Computed values

Compound, Space group, System, Functional, Remark, Result, lab value
Ru₃WTi₂Ta₂, #99, 2:2 superlattice, DFT-PBEsol, -, bulk elastic modulus 244 GPa, -
Hg₂CuBSe₂S₂, #81, 2:2 superlattice, MACE-MPA-0+D3(BJ) (machine-learned potential), -, mean atomic volume 21 Å³ per atom, -
Mo, Im-3m, -, PET-OMAD-S (machine-learned potential), -, VRH shear modulus G 92.32 GPa; isotropic Young's modulus in the Voigt–Reuss–Hill (VRH) scheme 247.5 GPa; elastic stiffness constant C11 425.0 GPa; elastic stiffness constant C12 175.3 GPa; elastic stiffness constant C44 75.31 GPa; Poisson's ratio (Hill) 0.341, "shear modulus = 122 GPa (298 K), Young's modulus = 331 GPa (wire filament), C11 = 455 GPa (single crystal), C12 = 158 GPa (single crystal, 300 K), C44 = 106.8 GPa (bcc, single crystal, 298 K, adiabatic), Poisson's ratio = 0.32"
TiZrHf₂C₂Si₂, #6, 1:1 superlattice, SevenNet-l3i5 (machine-learned potential), -, bulk elastic modulus 160 GPa, -
Fe2PtPdSiGe, P4mm, 2 + 2 superlattice, DFT-PBEsol, -, magnetization M 0.6 μB per atom, -
BaSrPb4, P21/m, 2 + 2 superlattice, PET-OMAD-S (machine-learned potential), doubtful: it relaxed to a cell whose proportions differ from the given one's by over 8%, bulk elastic modulus 30 GPa, -
Pt₃CuRhTa, #160, -, r²SCAN+rVV10, doubtful: it includes the strain energy of another functional's geometry, formation enthalpy -0.2 eV atom⁻¹, -
LuGe, #63, -, DFT-r2SCAN, -, electronic density of states near the Fermi level (within about 0.4 eV) 0.405 states/eV per atom, -
ordered AlAs₀.₅P₀.₅, #187, 3:3 superlattice, DFT-r2SCAN, -, formation enthalpy -0.4 eV atom⁻¹, -
In₄Sr₃BaAs₂P₂, #107, 1:1 superlattice, PET-MAD-S 1.6 (machine-learned potential), -, formation enthalpy -0.9 eV atom⁻¹, -
Ni₂Ir₃, #166, -, MS0, doubtful, magnetization M 0.3 μB per atom, -
TaTiW2, P4/mmm, 1 + 1 superlattice, DFT-PBEsol, -, formation enthalpy 0.0 eV atom⁻¹, -
RbKBa2P2, P-4m2, 1 + 1 superlattice, DFT-PBEsol, -, mean atomic volume 37 Å³ per atom, -
YMg₂SiGe, #67, 2:2 superlattice, PET-OMat-S (machine-learned potential), -, VRH shear modulus G 24.36 GPa; isotropic Young's modulus in the Voigt–Reuss–Hill (VRH) scheme 64.73 GPa; Poisson's ratio (Hill) 0.329; longitudinal sound velocity vl (polycrystalline) 5.003 km s⁻¹; polycrystalline transverse sound velocity 2.529 km s⁻¹; Debye temperature from elastic constants 307.1 K, -
ordered Ba₀.₅Sr₀.₅O₂, #2, 2:2 superlattice, MACE-MPA-0 (machine-learned potential), -, bulk elastic modulus 73 GPa, -
ScTaN2, R3m, -, DFT-PBEsol, -, mean atomic volume 11 Å³ per atom, -
Mn2Co4SiGe, P4/mmm, 1 + 1 superlattice, DFT-PBEsol, -, bulk elastic modulus 236 GPa, -
InPd₂Cu₂Li, #44, 1:1 superlattice, DFT-PBEsol, -, electronic density of states near the Fermi level (within about 0.4 eV) 0.315 states/eV per atom, -
Sc3Pt2, P-3m1, -, DFT-PBEsol, -, mean atomic volume 20 Å³ per atom, -
DyVO4, I41/amd, -, PBEsol+SOC, -, magnetization M 0.8 μB per atom, -
BiIn₂Cd₂SbSe₂, #6, 2:2 superlattice, DFT-PBEsol, -, formation enthalpy -0.2 eV atom⁻¹, -
LuY, #164, 4:4 superlattice, optB88-vdW, -, electronic density of states near the Fermi level (within about 0.4 eV) 1.634 states/eV per atom, -
Au₂TiSc, #10, 2:2 superlattice, DFT-PBEsol, -, formation enthalpy -0.6 eV atom⁻¹, -
Hf₂Ge, #140, -, DFT-PBEsol, -, mean atomic volume 19 Å³ per atom, -
Sc₂LiNaS₄, #156, 1:1 superlattice, DFT-HSE06, -, calculated E_gap 2.5 eV, -
NbRuSrBaO₆, #216, 1:1 superlattice, SevenNet-l3i5 (machine-learned potential), -, Debye temperature from elastic constants 461.4 K, -
Al₂NbTi, #123, 3:3 superlattice, BEEF-vdW, -, bulk elastic modulus 131 GPa, -
Ce₂Se₂BrCl, #115, 1:1 superlattice, DFT-PBEsol, -, mean atomic volume 24 Å³ per atom, -
Bi₂Ag₂Sr₂Se₃S₃, #6, 1:1 superlattice, DFT (LDA), doubtful: it includes the strain energy of another functional's geometry, formation enthalpy -1.0 eV atom⁻¹, -
La4Pd4CuAg, Pmma, 2 + 2 superlattice, SOGGA, -, electronic density of states near the Fermi level (within about 0.4 eV) 0.732 states/eV per atom, -
ordered Mg₀.₅Zn₀.₅S, #156, 3:3 superlattice, BLYP+U, -, bulk elastic modulus 55 GPa, -
Co₄Ir, #87, -, MS-B86bl, -, magnetization M 1.6 μB per atom, -